First-principles data

compound; space group; case; functional; remark; result; experimental value
MoP2; C2/m; -; PBE; -; density of states within about 0.2 eV of the Fermi level 0.248 states/eV per atom; -
Mg2SSe; P-4m2; +1% uniaxial strain along [110], other dimensions held; PBEsol; without LO-TO splitting; highest zone-center phonon 321 cm⁻¹; -
half-Heusler TiNiGe; F-43m; -; PBE; -; elastic constant C44 92.57 GPa; -
AlB3N2P2; Amm2; -; GFN1-xTB (tight binding); doubtful: it relaxed to a cell whose proportions differ from the given one's by over 8%; theoretical smallest direct gap 0.572 eV; -
Al3V2As3; R32; -; PET-OMat-S (machine-learned potential); -; formation energy -0.04 eV per atom; -
rock-salt AlN; -; +2% uniaxial strain along [111]; B3LYP; -; theoretical smallest direct gap 7.248 eV; AlN (F-43m): smallest direct gap 5.93 eV (film, spectroscopic ellipsometry)
ordered Ge0.5Si0.5O2; Pc; +1.5% uniaxial strain along [010], other dimensions held; HSE06@PBE; -; theoretical smallest direct gap 6.179 eV; -
Ba3TiO5; I4/mcm; -; LDA; doubtful; volume 16.5 Å³ per atom; -
TaNbRu5Pt; Pmm2; -3% biaxial strain in the (001) plane; PBEsol; -; "density of states within about 0.2 eV of the Fermi level 0.992 states/eV per atom; energy relative to the unstrained cell 37.40 meV/atom; mean in-plane stress, positive in tension -13.51 GPa"; -
LaLuAl2O6; R32; -; PBE; -; hole mass (harmonic mean over directions) 0.946 m_e; -
Pd2HgAg; C2/m; +2% biaxial strain in the (010) plane; PW91; -; "density of states at the Fermi level 0.466 states/eV per atom; mean Fermi velocity 6.404 10⁵ m/s"; -
wurtzite GaP; -; +1% uniaxial strain along [11-20], other dimensions held; PBEsol; -; "energy relative to the unstrained cell 0.866 meV/atom; uniaxial stress, positive in tension 1.571 GPa"; -
YNi4P2; P42/mnm; -; PBE; -; magnetic moment 0.00 μB per atom; -
ScPb2PS6; Fm-3m; at 8 GPa; vdW-DF2; -; density of states within about 0.2 eV of the Fermi level 0.524 states/eV per atom; -
In2AlGaN3As; Cm; -; PBEsol; without LO-TO splitting; highest zone-center phonon 643 cm⁻¹; -
Sb2SSeTe; R3m; -2.25% biaxial strain in the (0001) plane; PBE+D3(BJ); without LO-TO splitting; highest zone-center phonon 219 cm⁻¹; -
ordered Hf0.5Zr0.5Se2; R-3m; -; PBEsol; -; density of states within about 0.2 eV of the Fermi level 0.346 states/eV per atom; -
Co6PdNi; Pm; -4.5% biaxial strain in the (001) plane, other dimensions held; PBEsol; doubtful; energy relative to the unstrained cell 93.17 meV/atom; -
Ni2In-type Cu2In; -; -; PBE; -; "density 8.617 g/cm³; mean distance to the nearest neighbour 2.618 Å; lattice constant a 4.477 Å; lattice constant c 5.370 Å; mean distance from the Cu site to its first shell of neighbours 2.837 Å"; a = 4.29 Å (NiAs type, room-temperature phase)
LiCuVO4; Imma; -1.5% biaxial strain in the (010) plane; PBEsol; doubtful; strain normal to the (010) plane 1.113 %; -
In3ScAl2N6; P31m; -0.8% uniaxial strain along [11-20]; HSEsol; -; theoretical band gap 2.20 eV; -
ThCr2Si2-type LaCo2P2; I4/mmm; -; PBEsol; -; magnetic moment 0.15 μB per atom; saturation moment per atom 0.16 μB
ZrV2SSe5; P3m1; -; PBE+D3(BJ); -; "lattice constant a 3.473 Å; lattice constant c 17.40 Å; density 5.663 g/cm³; mean distance to the nearest neighbour 2.525 Å; shortest distance from Se to its first shell of neighbours 2.506 Å; longest distance from Se to its first shell of neighbours 2.653 Å"; -
Fe2PtCo; Pmmm; -; PET-OMat-S (machine-learned potential); -; bulk modulus 185 GPa; -
Ge2N2O; Cmc21; -2.4% biaxial strain in the (100) plane; PBEsol; doubtful; hole mass (harmonic mean over directions) 2.088 m_e; -
LaAl2ScO6; P3m1; -; MACE-MPA-0 (machine-learned potential); -; lowest optical phonon at the zone centre (negative if imaginary) -107.0 cm⁻¹; -
Sr2ZnBi2; Ibam; +2.4% uniaxial strain along [001]; PBE+D3; -; volume 34.4 Å³ per atom; -
TaNbO5; I4mm; -; HSE06@PBE; -; theoretical band gap 3.16 eV; -
MgAl2SiO6; P-3m1; +1.5% biaxial strain in the (0001) plane; GW (G₀W₀@PBEsol); -; theoretical smallest direct gap 3.540 eV; -
Rb4Ni2O5; P21/c; -; r2SCAN; -; magnetic moment 0.00 μB per atom; -
TaW3CN3; P3m1; -; PET-OMat-S (machine-learned potential); -; "shear modulus (Hill average) 162.7 GPa; Young's modulus (Hill average) 422.3 GPa; elastic constant C11 610.6 GPa; elastic constant C12 201.6 GPa; elastic constant C13 215.9 GPa; elastic constant C33 639.9 GPa"; -
Sr2HfNbO6; P4/mmm; +1.5% uniaxial strain along [001]; PBE; -; volume 13.9 Å³ per atom; -